| Compound | Space group | Case | Method | Remark | Result | experiment |
|---|---|---|---|---|---|---|
| hexagonal CaCu2Si | #194 | substitutional Pt on the Cu site, sublattice concentration 1/16 | DFT-PBEsol | - | N(E) within ~0.4 eV of E_F 0.364 states/eV per atom | - |
| sellaite (magnesium difluoride) | - | - | HSE12 | - | computed minimum direct band gap 10.02 eV | band gap = 12.4 eV (reflectance) |
| orthorhombic LaGa2Al4 (100) surface | #65 | 8.5-Å-thick slab | DFT-PBEsol | - | WF 4.0 eV | - |
| tetragonal BaMgBi2 (100) surface | #129 | 4.7-Å-thick slab | HISS+SOC | - | electron affinity (EA) 2.8 eV | - |
| Ta8Pd | I4/mmm | (100) surface, 4.8 Å film | HISS | doubtful: it includes the strain energy of another functional's geometry | surface energy γ 3.4 J/m^2 | - |
| tetragonal TaFe2Pt (100) surface | #119 | 5.6-Å-thick slab | DFT-HSE06 | - | computed bandgap 0.0 eV | - |
| tetragonal Mg2Ag2In (100) surface | #127 | 11.3-Å-thick slab | BLYP | doubtful: it includes the strain energy of another functional's geometry | surface energy γ 0.4 J/m^2 | - |
| hexagonal barium titanium oxide | - | substitutional Br on the O site (site 1 of 2), sublattice concentration 1/18 | DFT-HSE06 | doubtful: a missing or small moment may come from starting with too little spin, or none | computed widest DOS gap near the Fermi level E_F 2.983 eV | undoped BaTiO3 (tetragonal, P4mm): band gap = 3.3 eV |
| orthorhombic Sc3NiCu2 (010) surface | #65 | 20.2-Å-thick slab | DFT-HSE06 | - | N(E) within ~0.2 eV of E_F 0.571 states/eV per atom | - |
| trigonal VWTaC3 (11-20) surface | #156 | 9.2-Å-thick slab | DFT-HSE06 | - | computed bandgap 0.0 eV | - |
| cubic Ca6HfS8 | #225 | neutral vacant Ca site, supercell size: 30 atoms | DFT-HSE06 | doubtful: the moment doesn't fit the electron count, so bands are partly filled on this k-mesh | computed widest DOS gap near the Fermi level E_F 2.922 eV; computed electronic gap between occupied and empty levels 0.000 eV; total spin magnetic moment of the cell 0.500 μB; maximum atom-resolved spin moment 0.111 μB | - |
| MgZnSe2 | Pmc21 | As substituting for Se (site 2 of 2), 1 in 16 | DFT (LDA) | doubtful: it includes the strain energy of another functional's geometry | energy of substitution 2.6 eV | - |